DFT results

According to HSE06@PBE, SnWO5 (I4mm) has a computed band-gap energy of 4.01 eV.

At the PBE level, a sheet of VTaAs2Br2 (+1% biaxial strain in its plane) (remark: doubtful) shows an E_vac − EF of 3.93 eV.

According to LDA, Mn2AgAl (P4/mmm, #123) (spins alternating (100) planes) has a mean atomic volume of 13.2 Å^3/atom.

According to LDA, silver orthophosphate (C2/c, #15) (+1% biaxial strain in the (010) plane) has an electron effective mass m* of 0.61 m0.

At the MACE-MPA-0+D3(BJ) (machine-learned potential) level, Cu2InScO4 (P-31m) shows a bulk elastic modulus of 132 GPa.

At the RPBE level, B2 W0.5Mo0.5 (Pm-3m, #221) (remark: without LO-TO splitting) shows a highest optical phonon frequency at Γ of 178 cm^-1.

At the HSEsol level, cubic calcium titanate shows a computed band-gap energy of 3.28 eV. Measurements on CaTiO3 (Pnma) find a band gap of 3.6 eV (approximate).

According to PET-OMat-S+D3(BJ) (machine-learned potential), pyrochlore cadmium pyrotantalate has a mean atomic volume of 13.0 Å^3/atom. In experiments on Cd2Ta2O7 (Fd-3m), the volume is 12.71 Å³/atom (diffraction).

According to SevenNet-l3i5 (machine-learned potential), iron monosilicide (P63/mmc, #194) (started as wurtzite) has a mean atomic volume of 13.5 Å^3/atom.

At the PBEsol level, NiSb (Cmcm) shows a D_calc of 8.889 g/cc, a mean distance to the closest neighbouring atom of 2.565 angstrom, an a-axis length of 3.921 angstrom, a lattice constant b of 6.779 angstrom, a c of 5.074 angstrom and an average nearest-neighbor distance at the 8-coordinate Ni site of 2.579 angstrom. Measurements on NiSb (hexagonal, P63/mmc) find a density of 8.23 g/cm³.

At the PBE+D3 level, LiAgCl2 (R-3m, #166) (remark: without LO-TO splitting) shows a highest optical phonon frequency at Γ of 317 cm^-1.

According to PBEsol, NaAgH2O2 (P21212) (+1% uniaxial strain along [100]) (remark: doubtful: the differences between the cells may be largely numerical noise or rounding) has a harmonic average of the effective mass of holes over crystal directions of 1.496 m0.

According to rev-vdW-DF2, WMoSe2Te2 (P-6m2, #187) has a mean atomic volume of 22.9 Å^3/atom.

According to PBEsol, Sc2InBN4 (P2/m) has a ΔHf of -0.92 eV/atom.

According to PBE+D3(BJ), ordered MoS1.5Te0.5 (Imm2, #44) (+2.25% biaxial strain in the (010) plane) has a longest Te–neighbour distance in the first coordination sphere of 2.708 angstrom and an ε⊥ (normal to the (010) plane) of -0.968 %.

At the PBE level, ZnGeSi2P4 (I-4, #82) shows a ΔHf of -0.08 eV/atom.

At the PBE level, YSc3GaN5 (R3m) shows an electron effective mass m* of 0.30 m0.

According to GW (G₀W₀@PBE), InAlO3 (R32, #155) (+2.25% uniaxial strain along [0001]) has a computed min. direct gap of 4.526 eV.

According to PBEsol, Li4CoCuIn2 (R3m) (+1.5% biaxial strain in the (11-20) plane) has a DOS within ~0.2 eV of EF of 0.530 states/eV per atom, a spin polarization near the Fermi level of -15.52 %, a maximum local spin moment of 0.299 Bohr magnetons, a strain energy of 2.414 meV atom⁻¹ and a mean in-plane stress σ∥ (positive = tensile) of 1.734 GPa.

According to PBE, Mg7V (Fm-3m, #225) (remark: not the ground state) has a total magnetic moment per atom of 0.32 μB/atom.

At the LDA level, Li6In5Al (P3m1, #156) shows a DOS within ~0.4 eV of EF of 0.188 states/eV per atom.

At the PBEsol level, In2GaAlO6 (P-6m2, #187) (+3.6% biaxial strain in the (0001) plane) shows a total (electronic + ionic) dielectric constant of 13.2.

At the GLLB-SC level, an isolated sheet of In2GaAlSe6 (+6% biaxial strain in its plane) shows a harmonic average of the effective mass of holes over crystal directions of 0.654 m0.

At the rev-vdW-DF2 level, Ga2NP (P-6m2, #187) shows a computed band-gap energy of 0.00 eV.

According to PET-OMat-S (machine-learned potential), an isolated sheet of HfZrSeS3O2 (+2% biaxial strain in its plane) has a strain energy of 6.276 meV atom⁻¹ and a mean in-plane stress (σxx + σyy)/2 (negative in compression) of 2.191 N/m.

At the r2SCAN level, Cd3MnTe4 (Pmm2, #25) (+4.5% biaxial strain in the (001) plane) shows a mean atomic volume of 35.0 Å^3/atom.

According to rev-vdW-DF2, NbSSe (P-3m1, #164) has a DOS within ~0.2 eV of EF of 0.913 states/eV per atom.

At the PBE+D3(BJ) level, Al4Se3S (P3m1) shows a lowest zone-center optical phonon frequency (negative if imaginary) of 22.91 cm^-1.

According to PET-OMat-S (machine-learned potential), GaAlBN3 (P3m1, #156) has a mean atomic volume of 9.5 Å^3/atom.

At the PBEsol level, CsPbBr2I (Imma) (C2/m order) shows a ΔHf of -1.33 eV/atom.

At the optB86b-vdW level, In2AlPAs2 (Imm2, #44) (+1.5% shear strain between [010] and [001]) shows an electron effective mass m* of 0.05 m0.

According to LDA, TiNbCo6 (P4/mmm) has a D_calc of 9.381 g/cc, a mean distance to the closest neighbouring atom of 2.474 angstrom, an a-axis length of 3.528 angstrom, a c of 7.031 angstrom and an average nearest-neighbor distance at the 12-coordinate Ti site of 2.476 angstrom.